Calculated properties

MS-B86bl gives Co4ZrTaSi4 (Cmmm) (+0.8% biaxial strain in the (001) plane) an atomic volume of 13.0 Å^3/atom.

PET-OMAD-S (machine-learned potential) predicts that Al5AsP4 (I-4m2) (under uniaxial strain of -3.6% in the [100] direction) has an atomic volume of 20.6 Å^3/atom.

PET-OMat-S (machine-learned potential) predicts that Sr2MnZnO2Se2 (Cm) has an atomic volume of 21.9 Å^3/atom.

r2SCANh gives AsCd4P2Rb (R-3m) an atomic volume of 25.9 Å^3/atom.

DFT (PBEsol) gives LaNaSr2Te4 (P2/m) an atomic volume of 34.6 Å^3/atom.

r2SCAN+SOC gives BIn2Sb3 (P3m1) an atomic volume of 29.4 Å^3/atom.

B1WC predicts that AgCaSb (F-43m) has an atomic volume of 25.3 Å^3/atom. In experiments on AgCaSb (Pnma), the volume is 24.75 Å³/atom (diffraction).

HSE06 hybrid DFT gives Al3As3GaSb (R3m) (under uniaxial strain of -3.6% in the [1-100] direction) an atomic volume of 23.9 Å^3/atom.

CHGNet 0.3.0 (machine-learned potential) gives AlB3N4 (P-4m2) (ε_biax = +1.2% in the (001) plane) an atomic volume of 7.0 Å^3/atom.

r2SCAN+rVV10 predicts that TaIrCo4 (F-43m) has an atomic volume of 12.2 Å^3/atom.

DFT (PBEsol) predicts that NbPdZr2 (P4/mmm) has an atomic volume of 18.7 Å^3/atom.

optB88-vdW predicts that IN3Rb2 (P4/mbm) has an atomic volume of 25.9 Å^3/atom.

r2SCAN meta-GGA predicts that BaS2Sc2Se2 (Cccm) has an atomic volume of 30.4 Å^3/atom.

DFT (PBEsol) gives CsRbTeZn (F-43m) an atomic volume of 39.8 Å^3/atom.

r2SCAN+rVV10 gives CoIrGe2 (Pmc21) an atomic volume of 13.9 Å^3/atom.

rev-vdW-DF2 gives CuPd (P3m1) an atomic volume of 13.7 Å^3/atom. Experiment gives CuPd (Pm-3m) a volume of 13.34 Å³/atom (diffraction).

mBEEF predicts that Br6GeRbSc (P312) has an atomic volume of 36.4 Å^3/atom.

DFT (PBEsol) gives AlAs2B (P-4m2) (under uniaxial strain of +1.6% in the [001] direction) an atomic volume of 18.2 Å^3/atom.

N12 predicts that CNi3Pd (Pm-3m) has an atomic volume of 10.5 Å^3/atom.

MS-B86bl predicts that Pt2Sc3 (P-3m1) has an atomic volume of 20.5 Å^3/atom.

optB88-vdW gives PSeTa (Immm) an atomic volume of 17.9 Å^3/atom.

BLYP predicts that AgAl3Cu2 (P-3m1) has an atomic volume of 15.4 Å^3/atom.

HSE06 hybrid DFT gives AlAs2Ga3N2 (P3m1) an atomic volume of 16.7 Å^3/atom.

DFT-LDA predicts that MoP4TaZr2 (Pmm2) has an atomic volume of 16.2 Å^3/atom.

optB88-vdW predicts that CdI2-type silicon disulfide has an atomic volume of 18.8 Å^3/atom. Measurements on SiS2 (I-42d) find a volume of 21.34 Å³/atom (diffraction).

PET-OMat-S+D3(BJ) (machine-learned potential) gives zinc-blende GaAs (F-43m) (+1.2% uniaxial strain along [111]) an atomic volume of 23.1 Å^3/atom. Experimentally, unstrained GaAs (F-43m) has a volume of 22.59 Å³/atom (diffraction).

OFR2 predicts that Ge4MoV (Cmmm) has an atomic volume of 14.7 Å^3/atom.

HSE06 hybrid DFT predicts that HfRu6Sc3Zr2 (Immm) has an atomic volume of 16.5 Å^3/atom.

DFT (PBEsol) predicts that AuRhSn2 (P-3m1) has an atomic volume of 20.3 Å^3/atom.

vdW-DF3-opt1 predicts that CaClMgP (R-3m) has an atomic volume of 23.1 Å^3/atom.

PET-OMAD-S+D3(BJ) (machine-learned potential) gives GeO4Ti (I-4m2) (ε_biax = -2.4% in the (001) plane) an atomic volume of 10.7 Å^3/atom.

DFT (PBEsol) gives Y2HfInN (P4/mmm) an atomic volume of 20.1 Å^3/atom.